| formula | space group | system | method | remark | result | lab value |
|---|---|---|---|---|---|---|
| In2PAs | R3m | +3% (0001) biaxial strain, out-of-plane dimension fixed | PET-OMat-S (machine-learned potential) | without LO-TO splitting | highest optical phonon frequency at Γ 286 cm-1 | - |
| Sc-Cu-In compound ScCu4In | F-43m | - | LAK | doubtful: it includes the strain energy of another functional's geometry | E_form -0.24 eV atom⁻¹ | - |
| delafossite PdCoO2 | - | - | r²SCAN | - | electronic density of states near the Fermi level (within about 0.2 eV) 0.127 states/eV per atom; unscreened plasma energy averaged over polarisation directions 3.765 eV; ab-plane unscreened plasma frequency 4.607 eV; orientation-averaged ρλ product 23.30 10⁻¹⁶ Ω m²; bulk resistivity × MFP, basal plane 15.56 10⁻¹⁶ Ω m² | plasma energy = 4.09 eV (single crystal, in the basal plane, Drude fit to the optical conductivity) |
| gold chromium oxide (Au2CrO2) | P-3m1 | - | PBEsol+U | - | magnetic moment per atom 0.54 Bohr magnetons per atom | - |
| Ba2N2Cl | C2/c | - | PET-OMat-S (machine-learned potential) | - | volume 24.6 Å^3/atom | - |
| LiCuSc2S4 | I-42m | - | LDA | doubtful | hole eff. mass (directional harmonic avg.) 1.892 m_0 | - |
| cadmium mercury zinc selenide (CdHgZn3Se5) | R3m | - | PBEsol | doubtful | direction-averaged lattice contribution to the thermal conductivity at 300 K 2.128 W/mK; direction-averaged lattice contribution to the thermal conductivity at 300 K with every element isotopically pure 2.172 W/mK | - |
| Pd-Au-Zn compound Pd2AuZn3 | P4/mmm | at a pressure of 10 GPa | HSE06 | - | electronic density of states near the Fermi level (within about 0.2 eV) 0.190 states/eV per atom | - |